First-principles data

DFT-r2SCAN gives PbGe3Si [Imm2] a ρ of 5.914 g/cm3, a mean nearest-neighbour distance of 2.508 Å, a unit cell dimension a of 4.135 Å, a lattice parameter b of 4.138 Å, a cell length c of 29.75 Å and a Pb-site bond length averaged over the 4 nearest neighbours of 2.676 Å.

DFT-PBEsol predicts that CaPd2Au4 [I4/mmm] has a theoretical electronic band gap of 0.0 eV.

DFT-r2SCAN predicts that Ni2CuZn4 [#139] has a V/N of 13 Å^3/atom.

DFT (LDA) gives AgCuAl2S4 [#121] (remark: without LO-TO splitting) a maximum zone-center phonon frequency (no LO-TO splitting) of 452 cm⁻¹.

MACE-MPA-0 (machine-learned potential) predicts that GaAlBP3 [#156] has a heat of formation of -0.2 eV per atom.

PET-OMat-S+D3(BJ) (machine-learned potential) gives ordered Sc0.75Ga0.25N [#139] (at 10 GPa) a lowest Γ-point phonon frequency excluding acoustic modes (imaginary reported as negative) of 139.5 cm⁻¹.

PBEsol+SOC predicts that CuIn2 [#225] has a density of electronic states g(E) within roughly 0.2 eV on either side of the Fermi level of 0.345 states/eV per atom and an average electron speed at the Fermi level of 12.40 10⁵ m/s.

HSE12s gives HfZr2BC [#15] a density of electronic states g(E) within roughly 0.4 eV on either side of the Fermi level of 0.346 states/eV per atom and an alloy formation enthalpy from the Immm parent compounds HfZr2C2 and HfZr2B2 of -7.003 meV per atom.

r2SCAN+D3(BJ)-ATM gives BeZn3Se4 [#6] (+2.4% (010) biaxial strain) an orientationally averaged electronic relative permittivity εr,∞ of 6.144 and a mean long-wavelength refractive index of 2.479.

Stillinger-Weber (force field) predicts that ordered Cd0.75Zn0.25S0.25Te0.75 [#156] (remark: without LO-TO splitting) has a maximum zone-center phonon frequency (no LO-TO splitting) of 341 cm⁻¹.

DFT-PBEsol predicts that Ba3S2Te [#164] (remark: without LO-TO splitting) has a maximum zone-center phonon frequency (no LO-TO splitting) of 218 cm⁻¹.

DFT-PBEsol gives Al2CO [#166] (at 12 GPa) (remark: doubtful) a κL,c(300 K) of 24.21 W m⁻¹ K⁻¹.

DFT-PBEsol predicts that Nb3W2V [P4/mmm] has a C33 of 337.2 GPa, a C44 of 44.02 GPa, a Poisson's ratio (Voigt–Reuss–Hill average) of 0.374, a longitudinal sound velocity vl (polycrystalline) of 5.073 km s⁻¹, a polycrystalline shear wave velocity of 2.276 km s⁻¹ and a Debye temperature ΘD from the average sound velocity of 302.6 K.

DFT-PBEsol predicts that Ca3PbS4 [#123] (at 8 GPa) has a V/N of 21 Å^3/atom.

DFT-r2SCAN predicts that Nb2Ru3In [#123] has a heat of formation of -0.3 eV per atom.

DFT (LDA) predicts that Cu2Te2Se [#12] (in the unit cell of Ag2Te2Se) has a density of electronic states g(E) within roughly 0.2 eV on either side of the Fermi level of 0.682 states/eV per atom.

vdW-DF predicts that LaRuIrB2 [#119] (in the unit cell of LaRuCoB2) has a density of electronic states g(E) within roughly 0.2 eV on either side of the Fermi level of 0.444 states/eV per atom.

optB88-vdW predicts that TiSnS3Se [#8] has a density of electronic states g(E) within roughly 0.2 eV on either side of the Fermi level of 0.221 states/eV per atom.

DFT-PBEsol predicts that cubic BAs [#216] (+1.6% [110] uniaxial strain, lateral dimensions fixed) has a theoretical electronic band gap of 1.0 eV. In the lab, unstrained BAs (cubic (zinc blende), F-43m) shows a band gap of 1.82 eV (single crystal, 300 K, UV-visible absorption).

PET-OMat-S (machine-learned potential) gives SnSe2 [#194] (remark: doubtful: it includes the strain energy of another functional's geometry) a heat of formation of -0.1 eV per atom. Measurements on SnSe2 (P-3m1) find a formation enthalpy of -124.7 kJ/mol (298 K).

DFT-r2SCAN predicts that VRh3 [Pm-3m] (+2.4% uniaxial strain along [001]) has a V/N of 14 Å^3/atom. Experimentally, unstrained VRh3 (Pm-3m) has a volume of 13.55 Å³/atom (diffraction).

HSE06+BSE gives Cd2SiO4 [I-42d] a refractive index n at 589 nm with electron-hole interaction of 1.922.

r2SCAN-L gives Mg3Sc2Ru [#123] a heat of formation of -0.3 eV per atom.

DFT-r2SCAN gives ordered Mg0.25Cd0.75Se [#215] a heat of formation of -0.9 eV per atom.